Simulation summary

## orthorhombic perovskite O3ScSm
rVV10 results
isotropic shear modulus: 83.2 GPa
isotropic Young's modulus: 214 GPa
isotropic Poisson's ratio: 0.285
elastic constant C11: 289 GPa
elastic constant C12: 113 GPa
elastic constant C13: 122 GPa

## B1 FRb
HSE06 results
isotropic shear modulus: 13.9 GPa
isotropic Young's modulus: 35.5 GPa
isotropic Poisson's ratio: 0.279
elastic constant C11: 53.5 GPa
elastic constant C12: 13.4 GPa
elastic constant C13: 13.4 GPa
measured: shear modulus 12.7 GPa, Young's modulus 33.35 GPa (NaCl structure, polycrystal, 298 K, Voigt-Reuss-Hill average of single-crystal constants, from single-crystal elastic constants), Poisson's ratio 0.303 (rock salt, single crystal, 300 K, Hill average from single-crystal constants, ultrasonic pulse), C11 55.09 GPa (NaCl type, single crystal, 300 K), C12 14.49 GPa (NaCl type, single crystal, 300 K, adiabatic)

## AlCNb2 MAX phase
vdW-DF2 results
isotropic shear modulus: 99.5 GPa
isotropic Young's modulus: 246 GPa
isotropic Poisson's ratio: 0.236
elastic constant C11: 270 GPa
elastic constant C12: 81.8 GPa
elastic constant C13: 108 GPa
measured: shear modulus 117 GPa (polycrystal, ultrasonic speeds of sound), Young's modulus 286 GPa (polycrystal, ultrasonic speeds of sound), Poisson's ratio 0.21

## AlAs
vdW-DF3-opt2 results
isotropic shear modulus: 40.7 GPa
isotropic Young's modulus: 102 GPa
isotropic Poisson's ratio: 0.254
elastic constant C11: 106 GPa
elastic constant C12: 51.0 GPa
elastic constant C13: 51.0 GPa
measured: shear modulus 42.4 GPa, Young's modulus 116 GPa, Poisson's ratio 0.3 (zincblende), C11 119.3 GPa (zinc blende, 300 K), C12 57.2 GPa (zinc blende, 300 K)

## scheelite-type O4PbW in I41/a, tetragonal
HSE06+D3 results
remark: D3 may have made this false
isotropic shear modulus: 27.7 GPa
isotropic Young's modulus: 73.9 GPa
isotropic Poisson's ratio: 0.333
elastic constant C11: 116 GPa
elastic constant C12: 70.8 GPa
elastic constant C13: 50.6 GPa

## L12 Rh3Zr in Pm-3m, cubic
r²SCAN results
isotropic shear modulus: 120 GPa
isotropic Young's modulus: 307 GPa
elastic constant C11: 344 GPa
elastic constant C12: 172 GPa
elastic constant C13: 172 GPa
elastic constant C33: 344 GPa

## 1T-Se2Ti
OFR2 results
isotropic shear modulus: 22.5 GPa
isotropic Young's modulus: 54.7 GPa
isotropic Poisson's ratio: 0.217
elastic constant C11: 114 GPa
elastic constant C12: 25.8 GPa
elastic constant C13: 10.3 GPa
measured: C11 120 GPa (trigonal, single crystal, inelastic neutron scattering), C12 42 GPa

## C11b Si2W
BLYP results
isotropic shear modulus: 161 GPa
isotropic Young's modulus: 375 GPa
isotropic Poisson's ratio: 0.160
elastic constant C11: 369 GPa
elastic constant C12: 86.4 GPa
elastic constant C13: 75.8 GPa
measured: shear modulus 204 GPa, Young's modulus 468 GPa, Poisson's ratio 0.15 (single crystal, ultrasonic pulse echo at room temperature), C11 442.8 GPa, C12 121.7 GPa, C13 81 GPa

## Be in P63/mmc, hexagonal
optB86b-vdW results
isotropic shear modulus: 157 GPa
isotropic Young's modulus: 328 GPa
isotropic Poisson's ratio: 0.0476
elastic constant C11: 306 GPa
elastic constant C12: 24.6 GPa
elastic constant C13: 12.9 GPa
measured: shear modulus 141 GPa, Young's modulus 303 GPa (fiber), Poisson's ratio 0.08 (I-70-A optical grade), C11 292.3 GPa (hcp, single crystal), C12 26.7 GPa (hcp, single crystal, 298 K), C13 14 GPa (hcp, single crystal, 298 K)

## C15 CaAl2 in Fd-3m
BEEF-vdW results
isotropic shear modulus: 42.4 GPa
isotropic Young's modulus: 102 GPa
isotropic Poisson's ratio: 0.203
elastic constant C11: 115 GPa
elastic constant C12: 28.3 GPa
elastic constant C13: 28.3 GPa
measured: Young's modulus 85.5 GPa (nanoindentation), C11 97 GPa

## hcp Zn
vdW-DF-cx results
isotropic shear modulus: 44.4 GPa
isotropic Young's modulus: 112 GPa
isotropic Poisson's ratio: 0.260
elastic constant C11: 199 GPa
elastic constant C12: 53.5 GPa
elastic constant C13: 54.8 GPa
measured: shear modulus 39.4 GPa (hcp, polycrystal), Young's modulus 104.5 GPa (hcp), Poisson's ratio 0.249 (A3), C11 165 GPa (hcp (Mg type), single crystal), C12 34.2 GPa (single crystal, 298 K, adiabatic), C13 50.1 GPa (single crystal, 298 K, adiabatic)

## Ge3O11Pb5 in P3, trigonal
revPBE results
isotropic shear modulus: 16.5 GPa
isotropic Young's modulus: 40.2 GPa
isotropic Poisson's ratio: 0.221
elastic constant C11: 51.6 GPa
elastic constant C12: 18.5 GPa
elastic constant C13: 7.4 GPa
measured: shear modulus 23.82 GPa (trigonal, single crystal, 298 K, Hill average of single-crystal constants, adiabatic, ultrasonic pulse), Poisson's ratio 0.248 (trigonal, single crystal, 298 K, Hill average of single-crystal constants, adiabatic, resonance), C11 67.8 GPa (298 K, ultrasonic pulse superposition), C12 25.7 GPa (298 K, ultrasonic), C13 17.9 GPa (298 K, ultrasonic pulse superposition)